Formula & Symmetry & Case & Theory & Volume [Å³/atom] & lab value \\
\hline
tetragonal GeTiY & P4/nmm, #129 & +2.4% biaxial strain in the (001) plane & PBEsol & 21.0 & unstrained GeTiY (P4/nmm): volume 20.85 Å³/atom (diffraction) \\